First-principles data

Task: estimate the r²SCAN result for Ga substituting for Sn (next to 2 C and 2 Ge) in SnSi2CGe2 in P1 (1 in 6).
Answer: lattice constant a 3.704 angstrom, lattice parameter b 7.538 angstrom, lattice parameter c 8.538 angstrom, ⟨d⟩ from the doped site to its 4 NNs 2.346 angstrom and ΔV/V (per-atom volumes) -1.575 %

Task: estimate the SevenNet-0+D3(BJ) (machine-learned potential) result for zincblende zinc monoxide.
Answer: atomic volume 12.1 Å^3/atom
Experimentally, ZnO (P63mc) has a volume of 11.80 Å³/atom (diffraction).